When Bi7O5F11 [C2] is calculated with PBE, the enthalpy of formation is -2.03 eV atom⁻¹.
When VAu2 [Cmcm] is calculated with r²SCAN+rVV10, the enthalpy of formation is -0.16 eV atom⁻¹.
We ran SCAN on TaCl$_3$ [C2/m] and found that its enthalpy of formation is -1.40 eV atom⁻¹. Measurements on TaCl3 (phase not stated) find a formation enthalpy of -1.4 eV/atom (nonstoichiometric phase).
When SmBiW$_2$O$_9$ [Pnma] is calculated with SCAN, the enthalpy of formation is -2.46 eV atom⁻¹.
When Ca(OH)$_2$ [P$\bar{3}$m1] is calculated with r²SCAN+D4, the enthalpy of formation is -2.04 eV atom⁻¹. Experimentally, Ca(OH)2 (P-3m1) has a formation enthalpy of -235.8 kcal/mol (portlandite, 298 K).
We ran r²SCAN on La$_2$O$_2$Te [I4/mmm] and found that its enthalpy of formation is -3.31 eV atom⁻¹.
When smithsonite (ZnCO3) [R-3c] is calculated with BLYP, the enthalpy of formation is -1.40 eV atom⁻¹. Experimentally, it has a formation enthalpy of -812.78 kJ/mol (smithsonite, 298 K).
When FeSO4 [Pnma] is calculated with PBEsol, the enthalpy of formation is -1.26 eV atom⁻¹. When FeSO4 (orthorhombic) is measured, the formation enthalpy is -928 kJ/mol.
We ran revPBE on Cu$_{12}$Sb$_4$S$_{13}$ tetrahedrite and found that its enthalpy of formation is -0.19 eV atom⁻¹. Experiment gives Cu12Sb4S13 (I-43m) a formation enthalpy of -929.8 kJ/mol, or -0.3323 eV/atom (powder, 298 K, EMF with a Cu+ solid electrolyte).
We ran HSEsol on tetragonal AgInS$_2$ and found that its enthalpy of formation is -0.55 eV atom⁻¹.
We ran PBEsol on NbBr$_5$ [P$\bar{1}$] and found that its enthalpy of formation is -0.86 eV atom⁻¹. In experiments on NbBr5 (monoclinic), the formation enthalpy is -556 kJ/mol (298 K).
We ran optB86b-vdW on AgGaTe$_2$ [I$\bar{4}$2d] and found that its enthalpy of formation is -0.21 eV atom⁻¹. When AgGaTe2 (I-42d) is measured, the formation enthalpy is -0.3099 eV/atom (298 K, EMF).
When gamma-Ag$_2$WO$_4$ [Fd$\bar{3}$m] is calculated with BLYP, the enthalpy of formation is -1.41 eV atom⁻¹. Measurements on Ag2WO4 (phase not stated) find a formation enthalpy of -965.71 kJ/mol.
We ran BEEF-vdW, with its ensemble's spread on monoclinic KClO$_3$ and found that its enthalpy of formation is -0.75 eV atom⁻¹. In experiments on it, the formation enthalpy is -402 kJ/mol, or -0.833 eV/atom.
When KYbSiS4 [P21] is calculated with r²SCAN+D4, the enthalpy of formation is -1.51 eV atom⁻¹.
When paraelectric SbSI is calculated with LAK, the enthalpy of formation is -0.33 eV atom⁻¹. Measurements on SbSI (phase not stated) find a formation enthalpy of -25.4 kcal/mol (vapour pressure measurement).
When LaPdBi [F-43m] is calculated with r²SCANh, the enthalpy of formation is -1.20 eV atom⁻¹.
When rhombohedral perovskite PrAlO$_3$ is calculated with r²SCAN0, the enthalpy of formation is -3.65 eV atom⁻¹.
We ran r²SCAN-L on B33 ZrNi [Cmcm] and found that its enthalpy of formation is -0.46 eV atom⁻¹. In experiments on it, the formation enthalpy is -0.523 eV per atom (give or take 0.016, by direct synthesis calorimetry).
We ran RPBE on spinel CoCr$_2$O$_4$ [Fd$\bar{3}$m] and found that its enthalpy of formation is -1.55 eV atom⁻¹. In the lab, CoCr2O4 (Fd-3m) shows a formation enthalpy of -1430 kJ/mol (298 K, thermochemical tables).
When cubic ThO$_2$ is calculated with PBEsol, the enthalpy of formation is -3.96 eV atom⁻¹. Experimentally, it has a formation enthalpy of -291.6 kcal/mol (298 K).
When BiCuOSe [P4/nmm] is calculated with BEEF-vdW, the enthalpy of formation is -0.65 eV atom⁻¹.
We ran r²SCAN+rVV10, corrected for spin-orbit coupling on full-Heusler Pd$_2$HfGa and found that its enthalpy of formation is -0.75 eV atom⁻¹.
When α-BeH$_2$ is calculated with BEEF-vdW, the enthalpy of formation is -0.05 eV atom⁻¹. Measurements on BeH2 (phase not stated) find a formation enthalpy of -4.6 kcal/mol (298.15 K).